Computed values

* Pb4SnS4Se (C2/m, No. 12), neutral missing lead atom (next to 6 S), supercell of 30 atoms: SCAN+rVV10 computed widest gap near the Fermi level 0.467 eV, computed gap between filled and empty levels 0.000 eV
* BaGeAs2 (I-42d), (110) surface, 15.8 Å film: DFT (r2SCAN) computed band gap 0.77 eV
* TaNbAgS4 (P3m1, No. 156), isolated sheet, number of layers: 1: r2SCAN+D3(BJ)-ATM density of states within about 0.2 eV of the Fermi level 0.360 states/eV per atom
* PdBiTe (P213, No. 198), (001) slab, 10.0 Å thick layer: PET-OMAD-S (machine-learned potential) surface energy 0.48 J/m²
* Zn3Se2Te (P63mc, No. 186), (10-10) slab, 7.1 Å thick layer: hybrid DFT (HSE06) electron affinity 3.36 eV
* GdPtP, (11-20) slab, ≈10-Å-thick layer: DFT-PBEsol net moment 2.34 μB per atom
* HfZr3Ti4N4 (Pm, No. 6), carbon on the nitrogen site (next to 5 Ti and 1 Zr), on 1 of 8 sublattice sites: DFT-PBEsol density of states within about 0.4 eV of the Fermi level 0.537 states/eV per atom
* cadmium(II) oxide (CdO) (P63/m, No. 176): DFT-PBEsol (remark: doubtful: the gap is so narrow that the bands may be crossed or inverted) computed smallest direct gap 0.129 eV [expt.: CdO (Fm-3m): smallest direct gap 2.3 eV (approximate)]
* Ag4Al7 (C2/m, No. 12), (001) slab, 6.6 Å thick layer: hybrid DFT (HSE06) (remark: doubtful: it includes the strain energy of another functional's geometry) surface energy 0.98 J/m²
* Mg3Y3PdGa2 (P31m, No. 157), lanthanum on the yttrium site, on 1 of 9 sublattice sites: DFT-PBEsol density of states within about 0.4 eV of the Fermi level 0.737 states/eV per atom
* manganese thiochromite (MnCr2S4) (P-1, No. 2): DFT-PBEsol largest spin moment on one atom 3.742 μB [expt.: MnCr2S4 (Fd-3m): ordered moment 4.7 μB (for Mn, at 4.2 K, by neutron diffraction)]
* Ga3Al2As2Sb3 (I-4m2, No. 119): DFT (r2SCAN) volume 26.5 Å³ per atom